DFT results

With PBEsol, at 300 K with vibrations, we obtain for SrAlSiN3 (P21) a V(300 K) from PBEsol including phonons of 12.32 Å³/atom. With PBEsol, at 300 K with vibrations, we obtain for Na2ZrGe2O7 (P-1, No. 2) a V(300 K) from PBEsol including phonons of 13.67 Å³/atom. Calculations on HfGeO4 (I41/a, No. 88) with PBEsol, at 300 K with vibrations yield a V(300 K) from PBEsol including phonons of 10.37 Å³/atom. When it is measured, the volume is 10.34 Å³/atom (diffraction). With PBEsol, at 300 K with vibrations, we obtain for KSbB2O6 (Cc) a V(300 K) from PBEsol including phonons of 12.64 Å³/atom. Measurements on KSbB2O6 (Cc) find a volume of 12.15 Å³/atom (293 K, diffraction). Calculations on LaPtCu (P63/mmc, No. 194) with PBEsol, at 300 K with vibrations yield a V(300 K) from PBEsol including phonons of 20.95 Å³/atom. With PBEsol, at 300 K with vibrations, we obtain for scheelite LuPO4 a V(300 K) from PBEsol including phonons of 10.44 Å³/atom. In experiments on LuPO4 (I41/amd), the volume is 11.45 Å³/atom (diffraction). Calculations on Ca2Zn2HfN4 (R-3m, No. 166) with PBEsol, at 300 K with vibrations yield a V(300 K) from PBEsol including phonons of 12.53 Å³/atom. Calculations on CsWSbO6 (Ima2, No. 46) with PBEsol, at 300 K with vibrations yield a V(300 K) from PBEsol including phonons of 15.43 Å³/atom. Calculations on LiSr2Mg2N3 (P63/mmc) with PBEsol, at 300 K with vibrations yield a V(300 K) from PBEsol including phonons of 14.46 Å³/atom. With PBEsol, at 300 K with vibrations, we obtain for Lu2ThS4 (P2/m, No. 10) a V(300 K) from PBEsol including phonons of 23.06 Å³/atom. With PBEsol, at 300 K with vibrations, we obtain for NaB3O5 (Cc, No. 9) a V(300 K) from PBEsol including phonons of 11.37 Å³/atom. When NaB3O5 (P21/c) is measured, the volume is 11.12 Å³/atom (diffraction). Calculations on orthorhombic perovskite YGaO3 with PBEsol, at 300 K with vibrations yield a V(300 K) from PBEsol including phonons of 11.06 Å³/atom. With PBEsol, at 300 K with vibrations, we obtain for RbNaCdTe2 (I-4m2, No. 119) a V(300 K) from PBEsol including phonons of 34.70 Å³/atom. Calculations on Gd2Ir5Be2Sn (P4/mbm, No. 127) with PBEsol, at 300 K with vibrations yield a V(300 K) from PBEsol including phonons of 15.53 Å³/atom. With PBEsol, at 300 K with vibrations, we obtain for BeSiO3 (Aem2, No. 39) a V(300 K) from PBEsol including phonons of 10.71 Å³/atom. With PBEsol, at 300 K with vibrations, we obtain for CuPS3 (C2221, No. 20) a V(300 K) from PBEsol including phonons of 19.42 Å³/atom. Calculations on Cs4SrCl6 (R-3c, No. 167) with PBEsol, at 300 K with vibrations yield a V(300 K) from PBEsol including phonons of 38.69 Å³/atom. Calculations on Ra2YTaO6 (Fm-3m, No. 225) with PBEsol, at 300 K with vibrations yield a V(300 K) from PBEsol including phonons of 15.42 Å³/atom. Calculations on USbS (P4/nmm, No. 129) with PBEsol, at 300 K with vibrations yield a V(300 K) from PBEsol including phonons of 22.14 Å³/atom.